DFT results

Crystal, Space group, System, Theory, Remark, Result, experiment
(110) zinc-blende GaP surface, -, 9.7 Å film, revPBE, -, surface formation energy 0.65 J m-2, "surface energy 1.9 J/m² (zinc-blende, (110) face)"
(110) rock-salt YSb surface, -, 13.0 Å film, r²SCAN, -, mean density of states in a window of roughly ±0.2 eV centred on E_F 0.212 states/eV per atom, -
Al₃V₃N₈, "R3, rhombohedral", "C(N) (next to 3 Al), 6.25% C", HSEsol, -, net magnetic moment of the simulation cell (spin only) 1 μ_B; largest atomic spin magnetic moment 0.271 μ_B, -
LiNbSO, "Pmm2, orthorhombic", "V(S)⁰, 32-atom cell, from the pure elements", PBE, -, formation energy 1.93 eV, -
BaNb2O6, P-31m, -, MACE-MPA-0 (machine-learned potential), -, elastic stiffness c44 29.86 GPa; maximum zone-centre vibrational frequency of the computational cell 714.4 cm^-1; Poisson's ratio (Voigt–Reuss–Hill average) 0.315; aggregate compressional wave velocity V_P 5.218 km/s; polycrystalline shear wave velocity 2.710 km/s; Debye temperature Θ_D from the average sound velocity 355.8 K, -
(001) MgAl surface, "P2/m, monoclinic", 7.6 Å film, EAM (force field), -, surface formation energy 0.61 J m-2, -
InGa₂Al₃P₆, "Pm, monoclinic", "Zn(Ga) (site 2 of 2), 1 in 4", PBEsol, -, calculated maximum gap around the Fermi energy 1.291 eV; calculated highest occupied to lowest unoccupied eigenvalue gap 0.000 eV, -
hcp Al, P63/mmc, "neutral Al interstitial, 48-atom cell, from the pure elements", r²SCAN, doubtful: it includes the strain energy of another functional's geometry, formation energy 2.84 eV, -
(101̄1) Sn₄As₃ surface, "R3̄m, rhombohedral", 3.6 Å film, PBE, -, WF 4.39 eV, -
CuPt-ordered In₂AsSb, -, "Te(Sb), 1 in 7", r²SCAN, -, mean density of states in a window of roughly ±0.4 eV centred on E_F 0.136 states/eV per atom, -
Cd₄Se₃S, "P4̄3m, cubic", "V(Se)⁰, 32-atom cell", HSE06@PBE, -, calculated maximum gap around the Fermi energy 1.482 eV; calculated highest occupied to lowest unoccupied eigenvalue gap 1.482 eV, -
HfIr₃Co₂RhAs₄, "Amm2, orthorhombic", -, WC, -, mean density of states in a window of roughly ±0.4 eV centred on E_F 0.617 states/eV per atom, -
(100) HfTiN surface, "Pmn2₁, orthorhombic", 6.2 Å film, PBEsol, -, mean density of states in a window of roughly ±0.2 eV centred on E_F 0.984 states/eV per atom, -
2H-SiC, "P6₃mc, hexagonal", "Fe(Si), 1 in 18", r²SCAN, doubtful, net magnetic moment of the simulation cell (spin only) 4 μ_B, -
(100) CsSrBr₃ surface, "Pnma, orthorhombic", 16.8 Å film, PBE+D4, -, electron affinity χ 2.43 eV, -
(100) Ta₂Se surface, "P4/nmm, tetragonal", 8.4 Å film, rev-vdW-DF2, -, calculated band gap E_g 0.00 eV, "bulk Ta2Se (P4/nmm): band gap 0 eV (a metal, no gap)"